SnMg2GeN4 (210) (space group Pmn21); r²SCAN; surface energy: 1.7 J/m²
LiNbO3-type zinc metagermanate (space group R3c); r²SCAN; volume: 10 Å³ per atom
Ta7Ba8O24 (0001) (space group P-3m1); r²SCAN; surface energy: 0.7 J/m²
HgLa3Br3 (space group Pm-3m); r2SCAN+rVV10; density: 6.01 g/cm³; energy above competing phases: -9 meV/atom; cohesive energy: 4.08 eV/atom; states at Fermi level: 0.16 per eV per atom
PtSi2 (space group Pnnm), dilute Sc solute; r²SCAN; heat of solution of Sc: -0.99 eV; heat of solution of Sc at saturation: 1.51 eV; change of volume by one atom of Sc: 3.3 Å³
Co3Mn5 (space group Cmmm); r²SCAN; net moment: 1.7 μB per atom
Ni3Ca2O8 (110) (space group C2/m), no spin; r²SCAN (remark: may be polar); surface energy: 1.5 J/m²
Bi4Cu4W7O32S (100) (space group P1); r²SCAN (remark: perhaps lowered by a distortion); surface energy: 0.5 J/m²
Ga5Mg (space group P-62m); r²SCAN; energy of formation: 0.1 eV per atom
AgAsSe3F6 (space group C2/m); r2SCAN+rVV10; density: 4.83 g/cm³; energy above competing phases: -38 meV/atom; cohesive energy: 3.35 eV/atom
CdNdCsTe3 (space group Cmcm); r2SCAN+rVV10; volume: 38 Å³ per atom [experiment: volume 38.20 Å³/atom (293 K, diffraction)]
Ga2Zn3La3 (space group Cmcm); r2SCAN+rVV10, with faces that a learned potential relaxed and DFT didn't; formation energy of a 5 nm particle, from slabs that a learned potential relaxed and DFT didn't: -0.323 eV per atom